Simulation summary

Ba2P7Br (No. 11), neutral phosphorus vacancy defect (Vac_{P}) (site 5 of 5), 40-atom cell
functional: PBEsol
net spin moment of the cell: 0.999 μB
largest spin moment on one atom: 0.134 μB

Ni2Ge (P63/mmc), Zr substituting for Ni (14-fold site), 1 in 24
functional: r2SCAN
density of states within about 0.4 eV of the Fermi level: 0.548 states/eV per atom

Y2FeC2 (C2/m)
functional: HSE06
density of states within about 0.2 eV of the Fermi level: 0.284 states/eV per atom
spin polarisation near the Fermi level: -33.82 %
largest spin moment on one atom: 2.146 μB

sphalerite ZnTe, ruthenium replacing zinc (Ru_{Zn}), 1 in 16
functional: PBEsol
calculated gap between filled and empty levels: 0.000 eV

GdCrO4 (I41/amd), (110) surface, 7.6 Å film
functional: HSE12s
remark: doubtful: this k-mesh is coarse for a metal
work function: 6.36 eV

RuGa2 (Fddd)
functional: LDA
remark: doubtful: it includes the strain energy of another functional's geometry
energy of formation: -0.43 eV per atom
experiment: formation enthalpy -123 kJ/mol (powder, high-temperature direct synthesis calorimetry)

BaAu3Ge (100) surface (No. 107), 11.9 Å film
functional: r2SCAN+SOC
remark: doubtful: it includes the strain energy of another functional's geometry
surface energy: 0.72 J/m²

BaMo6Te8 (R-3), neutral Te interstitial, 30-atom cell
functional: PBEsol
remark: doubtful: the average over energy may be far from the value at the Fermi level itself, and can even change the other way
density of states within about 0.4 eV of the Fermi level: 0.331 states/eV per atom

Li6AsP (No. 38)
functional: LDA
volume: 14.5 Å³ per atom

CaZnAl (100) surface (No. 44), 4.5 Å film
functional: r2SCAN
work function: 3.39 eV

Mg5Cu (No. 189)
functional: PBEsol
volume: 19.5 Å³ per atom

Y4AuAl3 (110) surface (No. 123), 12.6 Å film
functional: r2SCAN
surface energy: 1.12 J/m²